Computed values

Within DFT (PBEsol), LiCa2NTe [P4/mmm] (remark: doubtful: the gap is so narrow that the bands may be inverted) is found to have an average electron effective mass of 0.23 m_0.

In3Ti5 [Cmmm] was studied in HSE06 hybrid DFT, where its E_f equals -0.14 eV per atom.

beta-N4Si3 (+3.38% [0001]/[1-100] shear strain) was studied in DFT-LDA, where its strain energy equals 3.576 meV/atom and its tangential stress equals 3.285 GPa.

PdAg3 [I4/mmm] was studied in r2SCAN meta-GGA, where its basal-plane ρλ equals 10.84 10⁻¹⁶ Ω m² and its out-of-plane (c-axis) ρλ product equals 9.870 10⁻¹⁶ Ω m².

Within r2SCAN meta-GGA, ordered CaS0.8Se0.2 [I4/mmm] is found to have an elastic stiffness c13 of 22.74 GPa, an elastic stiffness c33 of 132.3 GPa, an elastic stiffness c44 of 34.38 GPa, a Poisson's ratio (Hill) of 0.216, a longitudinal acoustic velocity (polycrystalline average) of 6.345 km s⁻¹ and a transverse wave speed cT in a polycrystalline solid of 3.819 km s⁻¹.

Within GAM, As4Ga7P3 [R3m] is found to have a harmonic mean of the directional hole effective masses of 0.196 m_0.

Ni3V2O8 [Cmce] was studied in r²SCAN+rVV10, where its largest on-site spin moment equals 1.635 Bohr magnetons. In experiments on it, the ordered moment is 2.4 μB (single crystal, for Ni, 0.1 K, single-crystal neutron diffraction).

LaYPd2O5 [Pm] was studied in DFT (PBEsol), where its orientationally averaged electronic relative permittivity εr,∞ equals 7.491 and its long-wavelength refractive index n∞ averaged over polarisation directions equals 2.737.